Calculated properties

[AM05] WC-type NbN (space group P-6m2), at 6 GPa (remark: doubtful): intraband plasma energy for polarisation parallel to the basal plane = 1.826 eV, intraband plasma frequency ωp (E ∥ c) = 1.521 eV [experiment: NbN (Fm-3m): plasma energy = 8.89 eV (film, Drude-Lorentz fit to a published dielectric function), plasma energy = 10.6 eV (film, ellipsometry)]
[DFT-PBEsol] Sn2Co (space group I4/mcm) (remark: doubtful): intraband plasma energy for polarisation parallel to the basal plane = 4.887 eV